First-principles data

Crystal	Symmetry	Case	Method	Remark	Result	expt.
GaB5P6	P3m1	+1.5% biaxial strain in the (10-10) plane	DFT (PBEsol)	-	calculated band gap 0.00 eV	-
Au₃Sb	Pm-3m	-	MS-PBEl	-	volume 18.9 Å³ per atom	-
epsilon-iron monosilicide	P2₁3	at a pressure of 4 GPa	DFT-LDA	-	min. optical phonon freq. at Γ (imag. as negative) 218.3 cm⁻¹	-
Ni6CoSi7	P4/mmm	-	MACE-MPA-0 (machine-learned potential)	-	min. optical phonon freq. at Γ (imag. as negative) 37.18 cm⁻¹	-
SnGa₂Rh₂	P-3m1	-	vdW-DF3-opt1	-	volume 17.1 Å³ per atom	-
C6H6O7	P212121	at 0.5 GPa	rVV10	-	calculated band gap 4.28 eV	-
CdZnSr₄Ge₄O₂S₁₂	P-4	-	HSE06 hybrid DFT	-	calculated minimum direct band gap 3.670 eV; G_Hill 20.84 GPa; Young's modulus E in the Hill approximation 54.08 GPa; stiffness matrix element C11 78.60 GPa; stiffness matrix element C12 34.30 GPa; stiffness matrix element C13 24.00 GPa	-
Bi₂SO₅	P1	-	HSE06+BSE	-	n_BSE(589 nm) 2.433	-
TiNiSb₂O₈	Cmmm	-	HSE06 hybrid DFT	-	maximum local spin moment 1.739 Bohr magnetons	-
H₄GeNBr₃	R3	-	OFR2	-	hole effective mass (harmonic mean over directions) 0.460 m0; median optical excitation energy 6.065 eV	-
SrAg2SiTe4	I222	-	SOGGA	-	calculated band gap 0.00 eV	-
HgAg₂SiSe₂Te₂	Pm	-1.2% strain applied along the [001] axis	r2SCAN meta-GGA	-	unit cell dimension a 7.422 Å; unit-cell parameter b 8.692 Å; c 7.453 Å; mass density 6.262 g/cm^3; average nearest-neighbor distance ⟨dNN⟩ 2.496 Å; minimum first-shell distance around Si 2.282 Å	-
Cd₃In₄	R-3m	-	r2SCAN meta-GGA	doubtful: the k-mesh, or the interpolation on it, may be too coarse	unit cell dimension a 5.047 Å; c 24.07 Å; minimum first-shell distance around Cd 3.060 Å; longest center-to-vertex distance in the Cd coordination polyhedron 3.841 Å	-
RbCN	Pmmn	-	DFT (PBEsol)	-	mass density 2.408 g/cm^3; average nearest-neighbor distance ⟨dNN⟩ 1.783 Å; unit cell dimension a 4.414 Å; unit-cell parameter b 6.385 Å; c 5.456 Å; average Rb-site bond length (8 nearest neighbors) 3.161 Å	RbCN (cubic, Fm-3m): density 2.32 g/cm³
IrMn₃N	Pm-3m	-	r2SCAN meta-GGA	not the ground state; doubtful	volume 10.4 Å³ per atom	volume 11.98 Å³/atom (diffraction)
CuC2N3	Cmcm	+1.2% shear strain between [001] and [100]	HSE06+D3(BJ)	-	calculated band gap 3.42 eV	-